Cs2NaBr3 [P-3m1] by PBEsol (remark: without LO-TO splitting) => top zone-centre optical mode 141 cm^-1
LiScF4 [R-3m] by PBE (remark: without LO-TO splitting) => top zone-centre optical mode 480 cm^-1
ZnO, [11-20] axis strained uniaxially by +1% by LDA (remark: without LO-TO splitting) => top zone-centre optical mode 546 cm^-1 [experimental value: ZnO (P63mc): highest zone-centre phonon = 552 cm⁻¹ (the silent B1 mode, at 10 K, by inelastic neutron scattering, on a single crystal)]
WTaCN [P3m1, trigonal] by PET-OMat-S (machine-learned potential) (remark: without LO-TO splitting) => top zone-centre optical mode 713 cm^-1
GaBPSb [P3m1], -0.8% biaxial strain in the (10-10) plane by PET-MAD-S 1.6 (machine-learned potential) (remark: without LO-TO splitting) => top zone-centre optical mode 686 cm^-1
MoNb2ZrN4 [P2/m, monoclinic] by PET-OMat-S (machine-learned potential) (remark: without LO-TO splitting) => top zone-centre optical mode 533 cm^-1
NiAs-type PtSb, (11-20) in-plane biaxial strain of +1% by PBE (remark: without LO-TO splitting) => top zone-centre optical mode 166 cm^-1
Li6O2ClBr [P4/mmm, tetragonal], [001] axis strained uniaxially by +3.6% by PBE (remark: without LO-TO splitting) => top zone-centre optical mode 528 cm^-1
SnGeSi2O8 [P3m1, trigonal] by MACE-MPA-0 (machine-learned potential) (remark: without LO-TO splitting) => top zone-centre optical mode 1121 cm^-1
Mo3TiN4 [P-6m2, hexagonal] by PBEsol (remark: without LO-TO splitting) => top zone-centre optical mode 637 cm^-1
ordered GaP0.2As0.8 [R3m, rhombohedral] by GFN1-xTB (tight binding) (remark: without LO-TO splitting) => top zone-centre optical mode 318 cm^-1
Al8As7Sb [Pm] by GFN1-xTB (tight binding) (remark: without LO-TO splitting) => top zone-centre optical mode 376 cm^-1
anatase-type ZrO2 [I41/amd], -1% biaxial strain in the (001) plane by PBEsol (remark: without LO-TO splitting) => top zone-centre optical mode 639 cm^-1 [experimental value: unstrained ZrO2 (monoclinic, P21/c): highest zone-centre phonon = 753 cm⁻¹ (powder, Raman spectroscopy)]
TaLaO4 [P2/c, monoclinic], [001] axis strained uniaxially by -0.5% by r2SCAN (remark: without LO-TO splitting) => top zone-centre optical mode 793 cm^-1 [experimental value: unstrained TaLaO4 (P21/c): highest zone-centre phonon = 832 cm⁻¹ (polycrystal, 97.5% dense, infrared reflectivity fit)]
Pb2Zn2S3Se [P3m1] by MACE-MPA-0 (machine-learned potential) (remark: without LO-TO splitting) => top zone-centre optical mode 295 cm^-1
CsCl-type CsBr, (110) in-plane biaxial strain of +2.4% by PBEsol (remark: without LO-TO splitting) => top zone-centre optical mode 71 cm^-1 [experimental value: unstrained CsBr (Pm-3m): highest zone-centre phonon = 76.39 cm⁻¹ (measured phonon dispersion)]
Au2Pb [Fd-3m], +3.6% biaxial strain in the (110) plane by EAM (force field) (remark: without LO-TO splitting) => top zone-centre optical mode 128 cm^-1
Fe2Ta [Fd-3m, cubic] by PBEsol (remark: without LO-TO splitting) => top zone-centre optical mode 373 cm^-1
VNbTiN3 [Imm2, orthorhombic] by SevenNet-l3i5 (machine-learned potential) (remark: without LO-TO splitting) => top zone-centre optical mode 575 cm^-1
ZnBeSe2 [R3m, rhombohedral] by PBEsol (remark: without LO-TO splitting) => top zone-centre optical mode 514 cm^-1
NiCl2 [P-3m1, trigonal] by LDA (remark: without LO-TO splitting) => top zone-centre optical mode 277 cm^-1
IrTaO4 [Pmn21, orthorhombic] by SevenNet-0 (machine-learned potential) (remark: without LO-TO splitting) => top zone-centre optical mode 680 cm^-1
B2 CoAl [Pm-3m] by LDA (remark: without LO-TO splitting) => top zone-centre optical mode 351 cm^-1
Al3Mg [Cmmm, orthorhombic], biaxially strained by +3% in the (001) plane, cell otherwise fixed by PBEsol (remark: without LO-TO splitting) => top zone-centre optical mode 292 cm^-1
cubic perovskite AlBiO3 [Pm-3m, cubic], under 2 GPa by PBEsol (remark: without LO-TO splitting) => top zone-centre optical mode 718 cm^-1
cubic SrTiO3 [Pm-3m], +0.75% shear strain between [110] and [001] by rigid-ion Morse (force field) (remark: without LO-TO splitting) => top zone-centre optical mode 694 cm^-1 [experimental value: unstrained SrTiO3 (cubic perovskite, Pm-3m): highest zone-centre phonon = 544 cm⁻¹ (single crystal, 300 K, infrared ellipsometry)]
ST12 Ge, [110] axis strained uniaxially by +2.4% by PBEsol (remark: without LO-TO splitting) => top zone-centre optical mode 278 cm^-1 [experimental value: unstrained Ge (diamond, Fd-3m): highest zone-centre phonon = 300.6 cm⁻¹ (Raman)]
RuNi [P4/mmm] by LDA (remark: without LO-TO splitting) => top zone-centre optical mode 249 cm^-1
ordered Sn0.5Ge0.5Se [R-3m, rhombohedral], [11-20] axis strained uniaxially by +2.4% by PBEsol (remark: without LO-TO splitting) => top zone-centre optical mode 154 cm^-1
FeMg2H6 [Fm-3m, cubic] by MACE-MPA-0 (machine-learned potential) (remark: without LO-TO splitting) => top zone-centre optical mode 1912 cm^-1 [experimental value: highest zone-centre phonon = 1873 cm⁻¹ (Raman and inelastic neutron scattering)]
zinc-blende GaP [F-43m], +1.5% shear strain between [110] and [001] by GFN1-xTB (tight binding) (remark: without LO-TO splitting) => top zone-centre optical mode 305 cm^-1 [experimental value: unstrained GaP (zinc blende, F-43m): highest zone-centre phonon = 367 cm⁻¹ (Raman spectroscopy)]
Ga10Mn2HfSr [Pmmm, orthorhombic] by MACE-MPA-0 (machine-learned potential) (remark: without LO-TO splitting) => top zone-centre optical mode 235 cm^-1